Simulation summary

compound & symmetry & system & method & remark & result & experiment \\
\hline
Ca$_2$VO$_4$ & No. 14 & - & r²SCAN+U & the magnetic order is undecided & largest atomic magnetic moment 0.69 μ_B; magnetization 0.13 T; FM stabilisation energy against the most favourable competing order 0.0 meV per magnetic atom & - \\
Ba$_2$Ag$_2$Te$_3$ & No. 12 & - & r²SCAN+rVV10 & - & net spin moment 0.00 μB/atom & - \\
HfGa & Pbcm & (100) surface & r²SCAN & - & work function φ 4.47 eV & - \\
NaLi$_2$BO$_3$ & No. 59 & - & r²SCAN & - & theoretical band-gap energy 5.07 eV & - \\
Na$_2$CdGe$_2$Se$_6$ & No. 9 & - & r²SCAN+rVV10 & - & net spin moment 0.00 μB/atom & - \\
Ca$_{16}$TiSi$_7$O$_{32}$ & No. 1 & - & HSE06 & - & theoretical band-gap energy 6.43 eV & - \\
La$_8$Sc$_7$IrO$_{24}$ & No. 2 & (02-3) face & r²SCAN & - & specific surface energy 1.31 J m-2 & - \\
BaAl$_3$Sn & No. 107 & (103) face & r²SCAN & - & specific surface energy 0.59 J m-2 & - \\
Na$_2$Cu(C$_3$H$_2$O$_3$N$_3$)$_4$·6H$_2$O & No. 2 & - & r²SCAN+rVV10 & - & elongation of the equilibrium crystal shape 1.24; flatness of the Wulff construction 1.94; largest {hkl} Wulff area fraction 35 %; Wulff-shape surface energy Σγ_hkl A$_{hkl}$/ΣA_hkl 0.34 J m-2; energy of formation of a 5 nm nanocrystal -0.836 eV atom⁻¹; sphericity of the equilibrium crystal shape 0.83 & - \\
SnTe & No. 62 & interstitial Pb (Pb$_{i}$) & the study of a defect in DD-RSH-CAM (with r²SCAN+rVV10's lattice and size correction) & - & depth of the deepest CTL from the closest band edge (DD-RSH-CAM functional) 0.10 eV & - \\
Sc3Cu2Ga & P-3m1 & - & r²SCAN & - & volume per atom 17.6 Å³ per atom & - \\
BaPt2P3 & P21/c & - & r²SCAN & - & shear modulus μ 36 GPa; elastic modulus (E) 95 GPa & - \\
Y$_2$Zn$_5$Al$_3$ & No. 72 & - & r²SCAN & - & shear modulus μ 48 GPa; elastic modulus (E) 122 GPa & - \\
TiGeO$_4$ & No. 65 & - & HSE06 (on a learned potential's structures, which DFT didn't relax again where its forces were small, with any size correction from that potential's own relaxations, and in HSE06's lattice) & - & HSE06 diffusion barrier for interstitial hydrogen along the most favourable path 0.737 eV & - \\
Cs$_2$UO$_4$ & No. 139 & (001) face & r²SCAN & - & IP 3.34 eV & - \\
Cd3ZnSe4 & P-43m & (211) surface & r²SCAN+rVV10 & - & specific surface energy 0.65 J m-2 & - \\
Hf5MnZn4 & P4/mmm & - & r²SCAN & - & elongation of the equilibrium crystal shape 1; flatness of the Wulff construction 1.17; Wulff-shape surface energy Σγ_hkl A$_{hkl}$/ΣA_hkl 2.059 J m-2; energy of formation of a 5 nm nanocrystal 0.069 eV atom⁻¹; sphericity of the equilibrium crystal shape 0.94 & - \\
NaV$_4$O$_8$ & No. 8 & - & HSE06 & - & net spin moment 0.38 μB/atom & - \\
Mg$_3$Ni$_2$Ga & No. 227 & - & r²SCAN & - & net spin moment 0.00 μB/atom & - \\
monoclinic MnH2P2O7 & C2/c & - & r²SCAN+U & - & bulk modulus B$_0$ 63 GPa & - \\
SrPd$_3$P$_2$ & No. 12 & - & r²SCAN & - & ρ$_{calc}$ 7.44 g/cm^3; formation energy with respect to competing phases 32 meV/atom; E$_{coh}$ 4.30 eV atom⁻¹; electronic density of states at the Fermi level N(E$_F$) 0.43 per eV per atom & - \\
TlIn$_5$Se$_7$ & No. 11 & - & r²SCAN+rVV10 & - & volume per atom 26.0 Å³ per atom & volume = 25.80 Å³/atom (diffraction) \\
orthorhombic BaSi$_2$ & No. 62 & - & HSE06 & - & formation energy per atom -0.40 eV atom⁻¹ & formation enthalpy = -0.484 eV/atom (powder, Knudsen effusion vapour pressures) \\
Mg2Ga2O5 & R3m & - & r²SCAN & - & ρ$_{calc}$ 4.54 g/cm^3; formation energy with respect to competing phases 130 meV/atom; E$_{coh}$ 4.96 eV atom⁻¹ & - \\
Mg$_2$VN$_3$ & No. 36 & - & r²SCAN & - & formation energy per atom -1.17 eV atom⁻¹ & - \\
NaPd$_3$O$_4$ & No. 223 & - & r²SCAN & - & ρ$_{calc}$ 7.42 g/cm^3; formation energy with respect to competing phases -56 meV/atom; E$_{coh}$ 3.98 eV atom⁻¹; electronic density of states at the Fermi level N(E$_F$) 0.31 per eV per atom & - \\
Ti$_2$PSe & No. 187 & - & r²SCAN & - & volume per atom 16.7 Å³ per atom & - \\
Sr$_3$MoO$_6$ & No. 148 & Nb at the Mo position (NbMo) & r²SCAN, against HSE06's band edges & - & donor ionization energy ΔE$_D$ from the conduction band edge 2.80 eV; acceptor ionization energy ΔE$_A$ from the valence band edge 1.12 eV; deepest defect level measured from the nearest band edge 1.12 eV & - \\
AgZn2AlTe4 & I-4 & - & r²SCAN+rVV10 & - & formation energy per atom -0.45 eV atom⁻¹ & - \\
ScHf2N3 & P-3m1 & - & r²SCAN & - & elongation of the equilibrium crystal shape 1; flatness of the Wulff construction 1.006; largest {hkl} Wulff area fraction 98 %; Wulff-shape surface energy Σγ_hkl A$_{hkl}$/ΣA_hkl 1.65 J m-2; energy of formation of a 5 nm nanocrystal -1.859 eV atom⁻¹; sphericity of the equilibrium crystal shape 0.81 & - \\
kyanite (Al$_2$SiO$_5$) & No. 2 & - & r²SCAN & - & shear modulus μ 134 GPa; elastic modulus (E) 327 GPa & shear modulus = 96.6 GPa (kyanite, 298 K); Al2SiO5 (sillimanite, Pnma): Young's modulus = 235.9 GPa \\
Zn$_4$SeS$_3$ & No. 160 & - & HSE06 & - & theoretical band-gap energy 2.73 eV & - \\